DFT results

- tetragonal Ru2Ge3: HSEsol mean atomic volume 14.7 A^3/atom [lab value: volume = 14.76 Å³/atom (diffraction)]
- orthorhombic FeSe2: DFT (r2SCAN) mean atomic volume 16.4 A^3/atom [lab value: volume = 16.48 Å³/atom (50 K, diffraction)]
- C15 Laves phase CeIr2: optB88-vdW heat of formation -0.82 eV atom⁻¹
- AgPd(IO3)3 (P-1, triclinic), r2SCAN-optimized structure: G0W0@PBE computed minimum vertical gap between the valence and conduction bands 3.21 eV
- berthierite (FeSb2S4) (Pnma, orthorhombic): HSEsol spin magnetic moment of Fe 3.49 μB
- α-Mn2SiO4: revPBE+D3 (remark: D3 may have made this false) mean atomic volume 11.5 A^3/atom [lab value: volume = 11.62 Å³/atom (diffraction)]
- H-phase Ti2CS: SCAN lattice parameter a 3.195 Å, c-axis length 11.212 Å [lab value: a = 3.21, c = 11.22 Å (MAX phase)]
- K2AgVS4 (Fddd, orthorhombic): PBE0 lattice parameter a 5.838 Å, b lattice parameter 13.162 Å, c-axis length 22.513 Å [lab value: a = 5.807, b = 12.939, c = 22.296 Å (diffraction, on the paper's own axes)]
- Li2SO4·H2O (P21, monoclinic): HSE06+D3 mean atomic volume 9.9 A^3/atom [lab value: volume = 10.33 Å³/atom (diffraction)]
- B20 RuGe: RPBE lattice parameter a 4.921 Å [lab value: a = 4.846 Å (FeSi type, x-ray diffraction)]
- zinc-blende ZnS (F-43m): revPBE elastic modulus C33 90.8 GPa, elastic modulus C44 44.3 GPa, elastic modulus C66 44.3 GPa [lab value: C44 = 46.13 GPa (β, single crystal)]
- LiLuF4 (I41/a, tetragonal): r2SCAN+rVV10 elastic modulus C33 189 GPa, elastic modulus C44 43.2 GPa, elastic modulus C66 21.0 GPa
- Ag7PbP3S12 (P21/c, monoclinic): DFT-LDA mean atomic volume 19.9 A^3/atom [lab value: volume = 21.37 Å³/atom (293 K, diffraction)]
- Ni2In-type MnPtGa: r2SCAN+rVV10 net magnetic moment μ 1.35 μB per atom [lab value: saturation moment per atom = 0.8767 μB (Ni2In type, powder, 4 K, VSM magnetometry)]
- antifluorite Mg2Sn: hybrid DFT (HSE06) polycrystalline shear modulus G 34.5 GPa, E (polycrystalline average) 82.9 GPa, Poisson coefficient ν in the isotropic approximation 0.200, elastic modulus C11 86.5 GPa, elastic modulus C12 25.9 GPa, elastic modulus C13 25.9 GPa [lab value: shear modulus = 34.2 GPa (Voigt average from measured stiffnesses), C11 = 82.4 GPa, C12 = 20.8 GPa (sound velocities)]
- rock salt YbTe: DFT-LDA (remark: without LO-TO splitting) top zone-centre optical mode 133 1/cm [lab value: zone-centre TO phonon = 98 cm⁻¹ (IR)]
- LuNi2B2C (I4/mmm, tetragonal): r2SCAN+D3 elastic modulus C33 343 GPa, elastic modulus C44 63.1 GPa, elastic modulus C66 162 GPa [lab value: C33 = 306.8 GPa (77 K, ultrasonic phase method), C44 = 59.7 GPa (77 K, ultrasonic phase method), C66 = 157.1 GPa (77 K, ultrasonic phase method)]
- zinc blende InP (F-43m, cubic): vdW-DF-cx polycrystalline shear modulus G 30.8 GPa, E (polycrystalline average) 79.9 GPa, Poisson coefficient ν in the isotropic approximation 0.296, elastic modulus C11 91.6 GPa, elastic modulus C12 52.2 GPa, elastic modulus C13 52.2 GPa [lab value: shear modulus = 34 GPa, Young's modulus = 92 GPa (zincblende, single crystal, 300 K, any direction within (111) plane, derived from measured elastic constants, ultrasound velocity), Poisson's ratio = 0.369 (zincblende, single crystal, 300 K, stress and transverse strain within {111} plane, from measured elastic constants, ultrasonic wave velocities), C11 = 101.1 GPa (zincblende, 300 K), C12 = 56.1 GPa]
- 1T-ZrSe2: hybrid DFT (HSE06) mean atomic volume 28.2 A^3/atom
- spinel CdCr2O4 (Fd-3m): PBE+D3 spin magnetic moment of Cr 2.36 μB
- Nb2CAs MAX phase (P63/mmc, hexagonal): LAK elastic modulus C33 357 GPa, elastic modulus C44 163 GPa, elastic modulus C66 113 GPa
- BaCrO4 (Pnma): r2SCAN+rVV10 computed electronic band gap 3.22 eV [lab value: band gap = 2.63 eV (powder, UV-visible diffuse reflectance)]
- Nb3Br8 (R-3m): rev-vdW-DF2 heat of formation -0.97 eV atom⁻¹
- K4Ge(P2S6)2 (C2/c, monoclinic): r2SCANh lattice parameter a 12.318 Å, b lattice parameter 7.946 Å, c-axis length 23.382 Å, β 100.59 °
- antifluorite Be2B: B3LYP polycrystalline shear modulus G 103 GPa, E (polycrystalline average) 251 GPa, Poisson coefficient ν in the isotropic approximation 0.218, elastic modulus C11 240 GPa, elastic modulus C12 102 GPa, elastic modulus C13 102 GPa [lab value: shear modulus = 123 GPa (ceramic, ultrasonic velocity)]
- ZrSiS (P4/nmm, tetragonal): r2SCAN0 (remark: without LO-TO splitting) top zone-centre optical mode 352 1/cm [lab value: highest zone-centre phonon = 347 cm⁻¹ (tetragonal PbFCl-type, single crystal, 300 K, Raman spectroscopy)]
- double perovskite Cs2NaFeCl6 (Fm-3m, cubic): DFT-LDA (remark: the highest polar mode's) frequency of the q = 0 transverse optical mode 261 1/cm
- URu2Si2 (I4/mmm, tetragonal): BLYP spin magnetic moment of U 2.03 μB [lab value: ordered moment = 0.03 μB (CeCu2Si2 type, for U)]
- GdAlO3 perovskite (Pnma): AM05 polycrystalline shear modulus G 114 GPa, E (polycrystalline average) 287 GPa, Poisson coefficient ν in the isotropic approximation 0.254, elastic modulus C11 288 GPa, elastic modulus C12 122 GPa, elastic modulus C13 122 GPa [lab value: shear modulus = 120 GPa (perovskite, isotropic aggregate)]
- CsSmGeSe4 (P212121, orthorhombic): vdW-DF-cx (remark: 4f levels left out) computed minimum vertical gap between the valence and conduction bands 1.62 eV [lab value: band gap = 2.2 eV]
- cotunnite-type CaH2 (Pnma), on the r2SCAN structure: diffusion Monte Carlo atomization energy per atom 2.80 eV atom⁻¹ [lab value: cohesive energy = 2.75 eV per atom]
- CuSe3Br (Pmna): RPBE (remark: it relaxed far from the starting structure) mean atomic volume 31.5 A^3/atom [lab value: volume = 24.80 Å³/atom (diffraction)]